Simulation summary

crystal & space group & expt. & functional & volume [Å³/atom] \\
\hline
strontium magnesium diphosphate & C2 & SrMgP2O7 (P21/c): volume = 12.72 Å³/atom (293 K, diffraction) & SevenNet-0+D3(BJ) (machine-learned potential) & 12.3 \\
Ga2Se2S3 & Cm & - & r²SCAN & 23.0 \\
HgMg3O2S2 & C2 & - & MACE-MPA-0+D3(BJ) (machine-learned potential) & 17.6 \\
SnAu2Ba2 & Immm & - & r²SCAN & 30.5 \\